Simulation summary

When Nb₂MoNi in No. 225 (on the lattice of Nb2MoRu) is calculated with HSE (remark: doubtful: the cells may be in different spin or electronic states, so their differences needn't come from the stated change), the compression modulus is 189 GPa.

We ran r²SCAN on Ni₃AuSn₂ in No. 194 (+0.75% biaxial strain in the (0001) plane) and found that its average volume per atom is 16.7 Å³ per atom.

We ran GGA-PBEsol on Cd4Bi3SbO14 in C2/m and found that its enthalpy of formation is -1.06 eV/atom.

When ZrSc₂Pt₃In₃ in No. 38 is calculated with r2SCAN+D3(BJ), the enthalpy of formation is -1.02 eV/atom.

We ran HSE06+D3(BJ) on Pt₃SeS₃Te₂ in No. 156 (P3m1 order with 0% unlike pairs) and found that its density of states within about 0.4 eV of the Fermi energy is 0.162 states/eV per atom.

We ran GGA-PBEsol on PbZnBiH in No. 156 and found that its mass density is 9.559 g/cm³, its mean nearest-neighbor separation is 2.173 Å, its lattice parameter a is 4.472 Å, its c-axis length is 4.840 Å and its average Pb-site bond length (3 nearest neighbors) is 2.582 Å.

When B₄NP₂As in No. 25 (at 1 GPa) is calculated with HSE06+D3(BJ), the calculated E_gap is 0.00 eV.

When ordered GaP₀.₂₅As₀.₂₅Sb₀.₅ in No. 121 is calculated with evGW0@r2SCAN, the calculated smallest valence-to-conduction band gap at the same k-point is 1.199 eV.

We ran r²SCAN on Ti₆CoPt in No. 139 (+2% biaxial strain in the (001) plane, other dimensions held) (remark: doubtful: the average over energy may be far from the value at the Fermi level itself, and can even change the other way) and found that its density of states within about 0.2 eV of the Fermi energy is 1.224 states/eV per atom.

We ran PET-OMAD-S (machine-learned potential) on Sr₂Zn₂As₃ in No. 12 (-2.4% biaxial strain in the (001) plane) and found that its average volume per atom is 22.6 Å³ per atom. Experiment gives unstrained Sr2Zn2As3 (C2/m) a volume of 23.86 Å³/atom (173 K, diffraction).

When Ta₂NbRu₃ in No. 123 (at 20 GPa) is calculated with DFT-LDA, the density of states within about 0.2 eV of the Fermi energy is 0.779 states/eV per atom.

We ran MACE-MPA-0 (machine-learned potential) on Mn₂FePd₆ in No. 69 (remark: not the ground state; without LO-TO splitting) and found that its highest Γ-point phonon frequency is 228 cm⁻¹.

We ran AM05 on Y6FeBi2 in P-62m and found that its magnetization M is 0.06 Bohr magnetons per atom.

When La₄PtO₈ in No. 65 is calculated with GW (G₀W₀@r2SCAN), the calculated E_gap is 3.09 eV.

When Ba2MnTeO6 in I4/mmm is calculated with HISS (remark: not the ground state), the maximum atom-resolved spin moment is 4.455 μB. Experimentally, Ba2MnTeO6 (Fm-3m) has an ordered moment of 4.34 μB (for Mn, 2.1 K, neutron powder diffraction).

We ran DFT-LDA on B20 CrGe in No. 198 and found that its magnetization M is 0.41 Bohr magnetons per atom.

We ran CHGNet 0.3.0 (machine-learned potential) on Fe₂PtNi₅ in No. 65 (+0.5% biaxial strain in the (001) plane) and found that its average volume per atom is 11.6 Å³ per atom.

We ran r²SCAN on stillwellite-type PbBPO₅ (+2.4% biaxial strain in the (10-10) plane, other dimensions held) and found that its mean nearest-neighbor separation is 1.628 Å, its min. P–1NN distance is 1.507 Å and its longest P–neighbour distance in the first coordination sphere is 1.592 Å.

We ran r²SCAN on MgCdHg₄S₆ in No. 8 and found that its calculated smallest valence-to-conduction band gap at the same k-point is 0.763 eV.

When Tl4CdHgSi2Te8 in P-42m is calculated with evGW0@r2SCAN, the calculated smallest valence-to-conduction band gap at the same k-point is 1.453 eV and the median optical transition energy is 4.181 eV.

When GaTaO4 in C2/m is calculated with GGA-PBEsol (remark: doubtful), the me* is 1.48 m_e.

When Ag₅Cu in No. 123 is calculated with GGA-PBEsol, the lowest zone-center optical phonon frequency (negative if imaginary) is 62.40 cm⁻¹.

We ran HSE on VSTe in I212121 and found that its maximum atom-resolved spin moment is 1.575 μB.

We ran B3LYP on tetragonal WO₃ in No. 130 (remark: doubtful: the cell's symmetry or starting geometry may have kept it from a lower structure) and found that its calculated smallest valence-to-conduction band gap at the same k-point is 2.097 eV. As measured, WO3 (P21/c) has a smallest direct gap of 3.5 eV (direct optical gap, photoelectrochemical).

We ran rev-vdW-DF2 on C₆N₄ in No. 14 (+1.6% biaxial strain in the (010) plane, other dimensions held) and found that its calculated E_gap is 2.06 eV.

When In₇N₃Sb₂As₂ in No. 1 (at 0.5 GPa) is calculated with PET-MAD-S 1.6 (machine-learned potential), the average volume per atom is 23.1 Å³ per atom.

When Ge6S2SeTe3 in Pmmm is calculated with r²SCAN, the enthalpy of formation is 0.01 eV/atom.

When BaFe2N4O14 in C2/c is calculated with r²SCAN (remark: doubtful: it includes the strain energy of another functional's geometry), the enthalpy of formation is -0.73 eV/atom.

We ran TM on CrHf₂NbN₄ in No. 119 and found that its density of states within about 0.2 eV of the Fermi energy is 0.371 states/eV per atom, its spin polarisation near the Fermi level is 18.45 % and its maximum atom-resolved spin moment is 2.824 μB.

We ran r²SCAN on Sr₂La₂NiW₂O₁₂ in No. 166 (at 10 GPa) and found that its average volume per atom is 11.8 Å³ per atom.

When Pd2B in Pnnm (at 4 GPa) is calculated with r²SCAN, the density of states within about 0.2 eV of the Fermi energy is 0.258 states/eV per atom.

When W2MoS4Te2 in Cm (-2% uniaxial strain along [010]) is calculated with rev-vdW-DF2, the calculated smallest valence-to-conduction band gap at the same k-point is 1.274 eV.